DFT results

Q: What does PET-OMat-S (machine-learned potential) give for the beryllium zinc mercury sulfide BeZn$_3$Hg$_3$S$_7$ (R3m, No. 160)?
A: The lowest zone-centre optic mode frequency (negative when imaginary) is 20.99 cm⁻¹.

Q: What does PET-OMat-S (machine-learned potential) give for the molybdenum tungsten oxide MoWO$_5$ (Amm2, No. 38)?
A: The VRH shear modulus G is 77.01 GPa and the VRH-averaged elastic modulus E is 201.5 GPa.

Q: What does DFT (PBEsol) give for intermetallic Mn$_2$NiZnAl$_4$ (Pmmm, No. 47)?
A: The mean density of states in a window of roughly ±0.2 eV centred on E$_F$ is 0.429 states/eV per atom, the spin polarization P close to the Fermi level is -4.54 % and the largest single-site spin moment (m$_{max}$) is 2.395 μ_B.

Q: What does AM05 give for Nb8C3N5 (Amm2) (+0.75% uniaxial strain along [010])?
A: The mean density of states in a window of roughly ±0.4 eV centred on E$_F$ is 0.427 states/eV per atom.

Q: What does PET-OMat-S+D3(BJ) (machine-learned potential) give for BiSbTe$_3$ (Cm, No. 8) (ordered, space group Cm, 56% unlike pairs)?
A: The cell volume per atom is 33.0 Å³/atom.

Q: What does DFT (PBE) give for ordered Sc$_{0.75}$In$_{0.25}$N (R-3m, No. 166) (remark: doubtful: it includes the strain energy of another functional's geometry)?
A: The E$_f$ is -1.34 eV/atom.

Task: estimate the DFT (LDA) result for rock salt GeSe (Fm-3m, No. 225).
Answer: cell volume per atom 21.9 Å³/atom
When GeSe (Pnma) is measured, the volume is 22.91 Å³/atom (diffraction).

Q: What does PET-MAD-S 1.6 (machine-learned potential) give for Tl3SbTe3 (R3m)?
A: The cell volume per atom is 37.2 Å³/atom.

Task: estimate the DFT (PBEsol) result for the ruthenium antimonide Ru$_3$Sb$_4$ (C2/m, No. 12) (+1.5% uniaxial strain parallel to [010]).
Answer: mean density of states in a window of roughly ±0.2 eV centred on E$_F$ 0.583 states/eV per atom, elastic strain energy 1.541 meV per atom and uniaxial stress (tension positive) 1.718 GPa

Q: What does DFT (r2SCAN) give for rock salt ErS (remark: not the ground state)?
A: The mean density of states in a window of roughly ±0.2 eV centred on E$_F$ is 3.486 states/eV per atom, the avg. Fermi velocity v$_F$ is 0.710 10⁵ m/s, the spin polarization P close to the Fermi level is -93.10 % and the largest single-site spin moment (m$_{max}$) is 2.450 μ_B.

Q: What does DFT (PBEsol) give for ordered HgSe$_{0.5}$Te$_{0.5}$ (R3m, No. 160) (same cell size and shape as Cd$_2$SeTe) (remark: without LO-TO splitting)?
A: The highest Γ-point phonon frequency is 169 cm⁻¹.

Task: estimate the PBE+U result for the nickel gallium vanadium oxide Ni$_3$Ga$_2$VO$_8$ (R-3m, No. 166).
Answer: magnetization M 0.50 μB/atom

Q: What does DFT (PBEsol) give for the hafnium tin nitride Hf$_5$SnN$_6$ (C2/m, No. 12)?
A: The cell volume per atom is 12.0 Å³/atom.

Task: estimate the DFT (r2SCAN) result for intermetallic W$_2$Nb$_3$ (Fmmm, No. 69).
Answer: cell volume per atom 17.0 Å³/atom

Q: What does hybrid DFT (HSE06) give for a two-dimensional structure of molybdenum telluride MoTe$_2$?
A: The ionisation energy is 5.20 eV.

Q: What does DFT (LDA) give for intermetallic Mg$_2$CeLa (Fm-3m, No. 225)?
A: The mean density of states in a window of roughly ±0.2 eV centred on E$_F$ is 3.447 states/eV per atom, the avg. Fermi velocity v$_F$ is 0.936 10⁵ m/s, the spin polarization P close to the Fermi level is 66.25 % and the largest single-site spin moment (m$_{max}$) is 0.771 μ_B.

Q: What does DFT (LDA) give for the magnesium zinc oxide Mg$_2$ZnO$_3$ (P-3m1, No. 164)?
A: The calculated VBM–CBM gap is 3.14 eV.

Task: estimate the SevenNet-0 (machine-learned potential) result for the copper indium fluoride CuInF$_4$ (Cmmm, No. 65).
Answer: E$_f$ -1.93 eV/atom

Q: What does GFN1-xTB (tight binding) give for Si$_2$CGe (Pmn2$_1$, No. 31) (+1.5% (001) biaxial strain) (remark: doubtful: it relaxed to a cell whose proportions differ from the given one's by over 8%)?
A: The mean density of states in a window of roughly ±0.2 eV centred on E$_F$ is 0.055 states/eV per atom, the elastic strain energy is 6.086 meV per atom and the direction-averaged in-plane stress σ$_{ip}$ (positive for tension) is 3.972 GPa.

Task: estimate the DFT (PBEsol) result for monoclinic AlNbO4 (C2/m) (-0.5% uniaxial strain along [001]) (remark: doubtful).
Answer: effective mass of electrons 1.30 mₑ

Task: estimate the CHGNet 0.3.0 (machine-learned potential) result for ordered In$_{0.75}$Ga$_{0.25}$Se (I-42m, No. 121) (+0.5% (001) biaxial strain).
Answer: elastic strain energy 0.129 meV per atom and direction-averaged in-plane stress σ$_{ip}$ (positive for tension) 0.135 GPa

Q: What does PET-OMat-S (machine-learned potential) give for AgSbO3 (Pm-3m)?
A: The cell volume per atom is 12.7 Å³/atom.
Experiment gives AgSbO3 (Fd-3m) a volume of 13.44 Å³/atom (298 K, diffraction).

Q: What does vdW-DF2 give for ordered Si$_{0.5}$Ge$_{0.5}$ (Imm2, No. 44) (+0.5% (010) biaxial strain)?
A: The calculated direct gap E$_g$,dir is 0.679 eV.

Q: What does rev-vdW-DF2 give for MoSeTe (P6$_3$mc, No. 186)?
A: The energy difference ΔE with respect to the P-6m2 ordered configuration is -7.368 meV per atom.